Benchmark for Os2Hg2O7 (Fd-3m)

Lattice constant a. Calculations give 10.37 Å with PBE. Experiment gives 10.249 Å (cubic pyrochlore, 300 K, powder XRD).

Debye temperature. Calculations give 405 K with r2SCAN. Measurements give 270.2 K (cubic pyrochlore, calorimetric, heat capacity) and 270 K (from the low-temperature heat capacity, on an aggregate of small crystals).